DFT-r2SCAN run on Co2NbSi3 (P-4m2) finished: lowest optical phonon at the zone centre (negative if imaginary) = 185.4 cm⁻¹
DFT-HSE06 run on B₅PAsSb₃ (R3m, no. 160), +1.5% equibiaxial strain in (101̄0) finished: lowest optical phonon at the zone centre (negative if imaginary) = 73.18 cm⁻¹
DFT-r2SCAN run on Cu2SiSe3 (Imm2), at 0.5 GPa finished: lowest optical phonon at the zone centre (negative if imaginary) = 52.62 cm⁻¹
EAM (force field) run on PtTiCu₂ (Cmmm, no. 65) (remark: doubtful: it relaxed to a cell whose proportions differ from the given one's by over 8%) finished: lowest optical phonon at the zone centre (negative if imaginary) = 21.16 cm⁻¹
DFT-r2SCAN run on GaAl₃P₃Sb (Amm2, no. 38) finished: lowest optical phonon at the zone centre (negative if imaginary) = 61.99 cm⁻¹
DFT-PBEsol run on M'-YTaO4 (P2/c), +3% shear strain between [010] and [100] finished: lowest optical phonon at the zone centre (negative if imaginary) = 118.1 cm⁻¹
DFT-PBEsol run on Mg2SeTe (R3m), -2.4% biaxial strain in the (0001) plane finished: lowest optical phonon at the zone centre (negative if imaginary) = 39.74 cm⁻¹
GFN1-xTB (tight binding) run on Ge₃Si₅ (R3m, no. 160), +1.6% axial strain in the [0001] direction finished: lowest optical phonon at the zone centre (negative if imaginary) = 52.65 cm⁻¹
DFT-r2SCAN run on K₂RuO₂F (P3̄m1, no. 164) finished: lowest optical phonon at the zone centre (negative if imaginary) = 102.9 cm⁻¹
HSE06+D3 run on SnCl3 (C2/m) finished: lowest optical phonon at the zone centre (negative if imaginary) = 18.13 cm⁻¹
DFT-r2SCAN run on La₄Mg₃Ga (R3̄m, no. 166), under an applied pressure of 2 GPa finished: lowest optical phonon at the zone centre (negative if imaginary) = 65.59 cm⁻¹
MACE-MPA-0+D3(BJ) (machine-learned potential) run on CuAgSe₄O₁₀ (P1̄, no. 2) finished: lowest optical phonon at the zone centre (negative if imaginary) = 44.36 cm⁻¹
DFT-PBEsol run on InWN₃ (P2₁/m, no. 11) finished: lowest optical phonon at the zone centre (negative if imaginary) = 49.80 cm⁻¹, mean electronic relative permittivity = 8.573, long-wavelength refractive index (mean over directions) = 2.928
rVV10 run on YHBr₂ (P6₃/mmc, no. 194), ε_biax = +2.4% in the (0001) plane, all other strains zero finished: lowest optical phonon at the zone centre (negative if imaginary) = 18.56 cm⁻¹
DFT-PBEsol run on MgGeF6 (Fm-3m) finished: lowest optical phonon at the zone centre (negative if imaginary) = -52.39 cm⁻¹, mean electronic relative permittivity = 1.959, long-wavelength refractive index (mean over directions) = 1.399, birefringence (extraordinary less ordinary index) = 0.000
DFT-PBEsol run on Rh₇Ga (Fm3̄m, no. 225), +2.4% [001] uniaxial strain, lateral dimensions fixed finished: lowest optical phonon at the zone centre (negative if imaginary) = 106.4 cm⁻¹
DFT-PBEsol run on Ba₂HFI₂ (P4̄m2, no. 115), +1.6% [110] uniaxial strain, lateral dimensions fixed finished: lowest optical phonon at the zone centre (negative if imaginary) = 62.25 cm⁻¹, mean electronic relative permittivity = 4.329, long-wavelength refractive index (mean over directions) = 2.080
PET-MAD-S 1.6 (machine-learned potential) run on Ag₂Zn₂AlGaTe₆ (P1, no. 1), under an applied pressure of 6 GPa finished: lowest optical phonon at the zone centre (negative if imaginary) = 21.94 cm⁻¹
DFT-r2SCAN run on Cs₂Ba₂AsSb (P4mm, no. 99), under an applied pressure of 1 GPa finished: lowest optical phonon at the zone centre (negative if imaginary) = 25.26 cm⁻¹, mean electronic relative permittivity = 6.055, long-wavelength refractive index (mean over directions) = 2.461
DFT-r2SCAN run on KAg3Se2 (P-3m1) finished: lowest optical phonon at the zone centre (negative if imaginary) = 38.79 cm⁻¹, mean lattice thermal conductivity at 300 K = 0.552 W/(m K), lattice thermal conductivity across the c axis at 300 K = 0.703 W/(m K), lattice thermal conductivity along the c axis at 300 K = 0.250 W/(m K), mean lattice thermal conductivity at 300 K with a single isotope of each element = 0.553 W/(m K); vs lab value: KAg3Se2 (C2/m): thermal conductivity = 0.4 W/(m K) (295 K, approximate value from the abstract)
Stillinger-Weber (force field) run on CdHg4Te5 (R3m) finished: lowest optical phonon at the zone centre (negative if imaginary) = 22.51 cm⁻¹
DFT-PBEsol run on ZrV₃B₈ (P6/mmm, no. 191) finished: lowest optical phonon at the zone centre (negative if imaginary) = 157.6 cm⁻¹, resistivity from phonons at 300 K (in the basal plane) = 8.202 μΩ cm, resistivity from phonons at 300 K (along c) = 18.64 μΩ cm, electron-phonon coupling constant λ = 0.276, electrons' mean free path at 300 K = 11.40 nm
DFT-r2SCAN run on CuAu-type copper gallium ditelluride finished: lowest optical phonon at the zone centre (negative if imaginary) = 56.44 cm⁻¹
PET-MAD-S 1.6 (machine-learned potential) run on Pd₇Au (Fm3̄m, no. 225) finished: lowest optical phonon at the zone centre (negative if imaginary) = 88.50 cm⁻¹
MACE-MPA-0 (machine-learned potential) run on Au₆As₂O₆SeS (R3, no. 146) finished: lowest optical phonon at the zone centre (negative if imaginary) = 27.89 cm⁻¹
DFT-r2SCAN run on Lu₃FeSb (P4/mmm, no. 123), in the La₃FeSb lattice finished: lowest optical phonon at the zone centre (negative if imaginary) = -32.08 cm⁻¹
MACE-MPA-0 (machine-learned potential) run on Ca2MgN2 (C2/m), +1% biaxial strain in the (001) plane finished: lowest optical phonon at the zone centre (negative if imaginary) = 138.5 cm⁻¹
r2SCAN+D3(BJ) run on BiSbTe₃ (P2/m, no. 10) finished: lowest optical phonon at the zone centre (negative if imaginary) = 34.95 cm⁻¹
DFT-PBEsol run on WAlO₄ (C2/m, no. 12), -1% equibiaxial strain in (010) finished: lowest optical phonon at the zone centre (negative if imaginary) = 144.1 cm⁻¹
DFT-r2SCAN run on Mg3BN3 (P4/mmm), +2.4% uniaxial strain along [001] finished: lowest optical phonon at the zone centre (negative if imaginary) = 154.7 cm⁻¹, mean lattice thermal conductivity at 300 K = 15.82 W/(m K), lattice thermal conductivity across the c axis at 300 K = 17.75 W/(m K), mean lattice thermal conductivity at 300 K with a single isotope of each element = 16.27 W/(m K)
DFT-PBEsol run on Li2BaTe2 (I4/mmm) finished: lowest optical phonon at the zone centre (negative if imaginary) = 61.97 cm⁻¹
DFT-r2SCAN run on AgCd₂InS₄ (I4̄2m, no. 121) finished: lowest optical phonon at the zone centre (negative if imaginary) = 42.08 cm⁻¹